First-principles data

KYbBr3 [Pm-3m]; GGA-PBEsol (remark: 4f levels left out); calculated bandgap 3.9 eV
Zn₂CdSe₂Te [P3m1, #156]; HSE; V/N 27 A^3/atom
PbB₂Se₄ [I422, #97]; TASK; calculated min. direct gap 3.062 eV
NbSr₂AlO₆ [P4/mmm, #123]; AM05; hole conductivity effective mass (directional harmonic mean) 1.216 m_0
Ti2MnFe [Pm-3m]; DFT-LDA (remark: doubtful); Hill shear modulus 89.61 GPa; VRH Young's modulus 236.5 GPa; highest Γ-point phonon frequency of the simulation cell 367.6 cm⁻¹; magnetocrystalline anisotropy energy (MAE, easy axis positive) 0.000 meV/atom; magneto-crystalline anisotropy energy (MAE) per volume (positive values favour an easy axis) 0.000 MJ/m³; m_L (most magnetic element) 0.008 Bohr magnetons
A15 SnV₃, -1.5% (111) biaxial strain, out-of-plane dimension fixed; GGA-PBEsol (remark: doubtful: the average over energy may be far from the value at the Fermi level itself, and can even change the other way); electronic DOS in a window of about ±0.2 eV centered on the Fermi energy 1.569 states/eV per atom
ordered Hf₀.₅Zr₀.₅ [P6̄m2, #187], +3% biaxial strain parallel to (0001); r²SCAN; a 3.315 angstrom; c-axis length 5.000 angstrom; ρ_calc 9.410 g/cm³; average nearest-neighbour interatomic distance 3.149 angstrom; minimum first-shell coordination distance d_min of Zr 3.149 angstrom; distance from Zr to its farthest first-shell neighbor 3.315 angstrom
ZnAgCr₄Te₈ [F4̄3m, #216]; GGA-PBEsol; lowest optical phonon frequency at Γ (imaginary shown as negative) 62.73 cm⁻¹
TiTa2SiC4 [R3m]; SevenNet-l3i5 (machine-learned potential); V/N 10 A^3/atom
Ni₄TiHf₂Ge₄ [Immm, #71], [010] axis strained uniaxially by +0.8%; r²SCAN; electronic DOS in a window of about ±0.4 eV centered on the Fermi energy 0.409 states/eV per atom; total energy per atom referenced to zero strain 0.560 meV/atom; uniaxial stress (+ tensile, − compressive) 1.637 GPa
Ge₅S₂Se₂Te [R3m, #160]; PET-OMat-S (machine-learned potential); elastic stiffness constant C44 27.12 GPa; polycrystalline Poisson's ratio ν (Hill average) 0.259; v_L (polycrystal) 3.526 km/s; isotropic aggregate V_S 2.010 km/s; Debye temperature (elastic) 231.7 K
C14H14Cl2N2OHg [P-1]; M06-2X; calculated bandgap 5.3 eV
AlMnSi [Pnma, #62]; DFT-LDA; calculated bandgap 0.4 eV
GaMgSiN₃ [Cc, #9]; r²SCAN; V/N 11 A^3/atom
SbTe [Fm3̄m, #225]; GGA-PBEsol; electronic DOS in a window of about ±0.2 eV centered on the Fermi energy 0.623 states/eV per atom; mean Fermi velocity ⟨v_F⟩ 13.93 10⁵ m/s
C14H14B2N2O12Pt [P-1], at 4.5 GPa; HLE17; calculated min. direct gap 2.033 eV
CHI₃ [P6₃, #173], at p = 3 GPa; optPBE-vdW; V/N 26 A^3/atom
In₂YNaI₆ [R3, #146]; HSE; CBM effective mass 1.39 m_0
NbTe₂ [Fmm2, #42]; DFT-LDA; calculated bandgap 0.0 eV [lab value: NbTe2 (phase not stated): band gap 0 eV (metallic, no gap)]
Co₅Mo [Cmmm, #65], constrained to the FeCo₅ lattice; GGA-PBEsol; bulk modulus K 265 GPa
RuMnSi [Cm, #8]; GGA-PBEsol; V/N 12 A^3/atom
Bi₈Se₃ [R3̄m, #166]; r²SCAN+rVV10; formation energy per atom -0.2 eV atom⁻¹
SrCu2O2 [I41/amd]; GGA-PBEsol; formation energy per atom -1.4 eV atom⁻¹
Tl₂Te [P3̄m1, #164]; DFT-LDA; elastic stiffness constant C44 25.95 GPa; polycrystalline Poisson's ratio ν (Hill average) 0.296; v_L (polycrystal) 2.252 km/s; isotropic aggregate V_S 1.212 km/s; Debye temperature (elastic) 126.6 K
ordered In₀.₅Ga₀.₅P [P3m1, #156], +0.75% biaxial strain parallel to (0001); GGA-PBEsol; CBM effective mass 0.09 m_0 [lab value: In0.5Ga0.5P (alloy, F-43m): electron mass 0.092 m_e (film, optically detected cyclotron resonance)]
Re2MoTe6 [P-6m2]; rev-vdW-DF2; electronic DOS in a window of about ±0.2 eV centered on the Fermi energy 0.790 states/eV per atom
Ta₂Lu₃Y₃O₁₄ [C2, #5], shear strain of +1.2% between the [010] and [001] directions; HSE06@PBE; calculated min. direct gap 5.716 eV
In₂BP₂As [I4̄m2, #119]; HSE; calculated bandgap 0.7 eV
BaAg2As2 [I4/mmm]; PET-MAD-S 1.6 (machine-learned potential); V/N 23 A^3/atom [lab value: volume 23.02 Å³/atom (295 K, diffraction)]
AlZnY₂ [P4/mmm, #123]; DFT-LDA; formation energy per atom -0.4 eV atom⁻¹
WPd2Pt [I4/mmm]; EAM (force field); V/N 16 A^3/atom
AlPtCr [P6₃/mmc, #194]; r²SCAN (remark: not the ground state); elastic stiffness constant C13 73.33 GPa; elastic stiffness constant C33 234.3 GPa; elastic stiffness constant C44 37.48 GPa; maximum spin magnetic moment on a single atom 3.406 Bohr magnetons; polycrystalline Poisson's ratio ν (Hill average) 0.325; v_L (polycrystal) 4.789 km/s